Computed values

According to r2SCAN+rVV10, RbCd(NO2)3 [R3] has an average volume per atom of 13.6 Å³/atom. When it is measured, the volume is 14.11 Å³/atom (diffraction).

At the r²SCAN level, Np3Si5 [P-62m] shows an average volume per atom of 20.0 Å³/atom.

According to r²SCAN, SrCaZn [P4/nmm] has an average volume per atom of 33.7 Å³/atom.

According to PBEsol, InTaSe2 [P-6m2] has an average volume per atom of 23.0 Å³/atom.

According to r²SCAN, Sc4C3 [I-43d] has an average volume per atom of 13.3 Å³/atom.

According to r²SCAN, CuAu-ordered GaAlAs2 has an average volume per atom of 22.8 Å³/atom.

According to r²SCAN, Hf5ZrN6 [P-3m1] has an average volume per atom of 11.8 Å³/atom.

According to r²SCAN, Nd2InTe [Cmcm] has an average volume per atom of 31.6 Å³/atom.

At the r²SCAN level, Ca12ThTi11(BO3)24 [P-1] shows an average volume per atom of 10.6 Å³/atom.

At the r²SCAN level, NbNiB3 [Cmcm] shows an average volume per atom of 8.8 Å³/atom.

At the HSE06 level, Ba4PtO6 [R-3c] shows an average volume per atom of 17.4 Å³/atom. As measured, it has a volume of 17.26 Å³/atom (diffraction).

At the r²SCAN level, Mg2PtSi [P6_3/mmc] shows an average volume per atom of 16.9 Å³/atom. Measurements on it find a volume of 16.73 Å³/atom (diffraction).